First-principles data

CdHgO2 [Pmma, no. 51], m/n superlattice, m = 1, n = 1 | rev-vdW-DF2 | average volume per atom 14.2 A^3/atom; vs lab value: CdHgO2 (C2/m): volume = 15.04 Å³/atom (diffraction)
BaMgBiH [P4/nmm, no. 129] | hybrid DFT (HSE06) | calculated band gap 1.19 eV
NbPt3 [I4/mmm, no. 139] | RPA@r²SCAN | heat of formation -0.71 eV atom⁻¹
Ta3Ga [Cmcm, no. 63] | DFT (r2SCAN) | average volume per atom 17.1 A^3/atom